At the PET-OMat-S+D3(BJ) (machine-learned potential) level, BeCd₂Mg₃S₃Te₃ (Cm, No. 8) shows a volume of 26.1 Å³/atom.
According to hybrid DFT (HSE06), Cd₂MgTe₄Zn (P-42m, No. 111) has a volume of 33.2 Å³/atom.
At the PET-OMat-S (machine-learned potential) level, GeMnZr (Pnma, No. 62) shows a volume of 16.4 Å³/atom.
According to SevenNet-0 (machine-learned potential), CaGa₆Ir (P4/mmm, No. 123) has a volume of 19.3 Å³/atom.
At the r2SCAN+rVV10 level, CoGeNb (Pnma, No. 62) shows a volume of 13.8 Å³/atom.
According to PET-OMat-S (machine-learned potential), Au5Cu (P-62m) has a volume of 17.1 Å³/atom.
At the DFT-PBEsol level, Mg2Sc2Pd5Pt7 (I-42m) shows a volume of 15.1 Å³/atom.
According to DFT-PBEsol, BiInSn (F-43m, No. 216) has a volume of 32.4 Å³/atom.
According to DFT (r2SCAN), I₄LiMnNa (I-4, No. 82) has a volume of 41.1 Å³/atom.
According to DFT (r2SCAN), CPSc₃ (Cmcm, No. 63) has a volume of 16.6 Å³/atom.
As measured, CNaNpO5 (Pmn21) has a volume of 14.16 Å³/atom (diffraction). At the DFT-PBEsol level, CNaNpO₅ (Pmn2₁, No. 31) shows a volume of 14.4 Å³/atom.
At the DFT-PBEsol level, Ca₂ClN (P6₃/mmc, No. 194) shows a volume of 18.5 Å³/atom.